Calculated properties

Mg(OH)2·H2O (#4) by r2SCAN+D3 → density 2.13 g/cm³, energy above competing phases 25 meV/atom
Li3Co2O5 (P-1) by r2SCAN+U → volume 8 Å³ per atom
niobium oxydichloride (NbOCl2) (#5) by r2SCAN+rVV10 → formation energy -2.1 eV per atom [experiment: formation enthalpy = -774 kJ/mol (298 K)]
LaLiGe (#186) by PBE → volume 24 Å³ per atom
monoclinic gallium(II) telluride (#12) by HSE06 → calculated least direct gap 1.74 eV [experiment: band gap = 1.65 eV (micro-photoluminescence)]
InCu3I6 (#162) by HSE06 → calculated band gap 0.1 eV
AuGd (#62) by r2SCAN → formation energy -0.9 eV per atom
AlTlO2 (#227) by HSE06 → calculated least direct gap 3.71 eV
Li5NdCu2 (Cmmm) by r2SCAN (remark: 4f moments left out) → net magnetic moment 0.0 μB per atom
Hf6CoSi3 (Immm) by r2SCAN → net magnetic moment 0.0 μB per atom
Cr8ZnCa3O16 (#115) by r2SCAN+U → calculated band gap 2.9 eV
FeTlS2 (#12) by PBE → formation energy -0.5 eV per atom